| Crystal | Symmetry | Case | observed | Functional | Remark | Result |
|---|---|---|---|---|---|---|
| PdAu<sub>4</sub>Cu<sub>3</sub>Sn<sub>4</sub> | C2/m | pressurized to 6 GPa | - | LDA | - | cell volume per atom 17 Å³/atom |
| InBr | Pm-3m | - | InBr (Cmcm): volume = 32.67 Å³/atom (diffraction) | PBEsol | - | cell volume per atom 29 Å³/atom |
| Ga<sub>4</sub>P<sub>3</sub>Sb | Cm | - | - | r2SCAN | - | calculated E<sub>g</sub> 0.7 eV |
| Cd<sub>5</sub>ZnS<sub>6</sub> | R3 | (0001) in-plane biaxial strain of -3% | - | PBEsol | - | lattice parameter along the a axis 6.836 Å; lattice parameter c 20.43 Å; ρ 4.939 g/cm³; mean distance to the closest neighbouring atom 2.415 Å; shortest center-to-vertex distance in the Zn coordination polyhedron 2.312 Å; longest Zn bond length in the first coordination shell 2.337 Å |
| NaPt<sub>3</sub>Al | P6/mmm | - | - | r2SCAN | - | formation energy -0.7 eV per atom |
| 1T-tin(IV) selenide | P-3m1 | -0.75% [0001] uniaxial strain | - | MACE-MPA-0+D3(BJ) (machine-learned potential) | without LO-TO splitting | ω<sub>max</sub>(Γ) 212 1/cm |
| h-BN | P63/mmc | +2% uniaxial strain along [11-20], other dimensions held | BN (hexagonal layered, P63/mmc): smallest direct gap = 6.36 eV (film, 300 K, photocurrent excitation spectroscopy) | HSE06@PBE | - | calculated direct gap E<sub>g</sub>,dir 4.766 eV |
| HfTi<sub>2</sub>VO<sub>8</sub> | Cmmm | - | - | SCAN | doubtful: it includes the strain energy of another functional's geometry | formation energy -3.3 eV per atom |
| NbFeSb | F-43m | - | - | r2SCAN | - | B<sub>0</sub> 180 GPa |
| TiSnS4 | I-4m2 | at 1.5 GPa | - | PBE | - | volume change -2.523 % |
| B2 TiRu | - | - | - | LDA | doubtful | ⟨v<sub>F</sub>⟩ 6.663 10⁵ m/s |
| NbVO<sub>5</sub> | Cm | (001) in-plane biaxial strain of -1.5% | - | PBEsol | - | calculated E<sub>g</sub> 1.8 eV |
| CaGa2 | P63/mmc | - | formation enthalpy = -116 kJ/mol (give or take 0.05, at 298 K, by liquid-gallium solution calorimetry) | PBE | - | formation energy -0.5 eV per atom |
| KScSTe | R3m | -1.5% [11-20] uniaxial strain | - | LDA | - | calculated direct gap E<sub>g</sub>,dir 1.115 eV |
| Au<sub>3</sub>CuSn<sub>4</sub> | P2/m | - | - | PET-OMat-S (machine-learned potential) | without LO-TO splitting | ω<sub>max</sub>(Γ) 182 1/cm |
| Ti<sub>6</sub>FeTeS | P-6 | - | - | PET-OMat-S (machine-learned potential) | - | shear modulus (VRH average) 54.02 GPa; VRH-averaged elastic modulus E 142.1 GPa; single-crystal elastic constant C11 196.6 GPa; single-crystal elastic constant C12 103.3 GPa; single-crystal elastic constant C13 91.29 GPa; single-crystal elastic constant C33 188.0 GPa |